With PBEsol, we obtain for Pt8Ag [I4/mmm] a volume per atom of 15.2 Å3/atom. Calculations on Al2LiNaS4 [No. 82] with HSE06 yield a volume per atom of 21.4 Å3/atom. Calculations on HgMg3Se4 [No. 215] ((111) in-plane biaxial strain of +2.4%) with PET-MAD-S 1.6 (machine-learned potential) yield a volume per atom of 28.0 Å3/atom. With HSE06, we obtain for MoO8WY2 [No. 5] a volume per atom of 12.1 Å3/atom. Calculations on RuGa2Al6 [P-62m] with HSEsol yield a volume per atom of 15.7 Å3/atom. As measured, unstrained O3Te (R-3c) has a volume of 11.35 Å³/atom (diffraction). With r2SCAN+D3(BJ), we obtain for O3Te [No. 167] (-1.6% strain applied along the [0001] axis) a volume per atom of 11.3 Å3/atom. With r²SCAN, we obtain for CaAu [Cmcm] a volume per atom of 25.3 Å3/atom. In experiments on unstrained ZnMoO4 (P-1), the volume is 14.27 Å³/atom (diffraction). Calculations on ZnMoO4 [P2/c] (+1.5% uniaxial strain along [001]) with r2SCAN+D3(BJ)-ATM yield a volume per atom of 10.9 Å3/atom.